Formula	Symmetry	experiment	Theory	Volume per atom [A^3/atom]
Ac3Os	C2/m, No. 12	-	r2SCAN	42
Sb2P3N7	C2/c, No. 15	-	r2SCAN	12
Bi3SbS6	Pc	-	r²SCAN+rVV10	29
MoSi2-type OsAl2	-	-	r2SCAN	14
La4Ir6O19	I23, No. 197	-	r2SCAN	13
Sc10O6Se9	C2/m, No. 12	-	r²SCAN+rVV10	18
KBaAs	F-43m	-	r²SCAN+rVV10	39
ScRhO3	R-3	-	r2SCAN	11
In3S4	P3m1	In3S4 (Fd-3m): volume = 22.02 Å³/atom (diffraction)	PBEsol	23
In2PN	I-42d	-	HSEsol	19
PaRe2Ge	Fm-3m	-	PBEsol	17
Mg2Cr3VO8	R-3m, No. 166	-	r²SCAN+U	10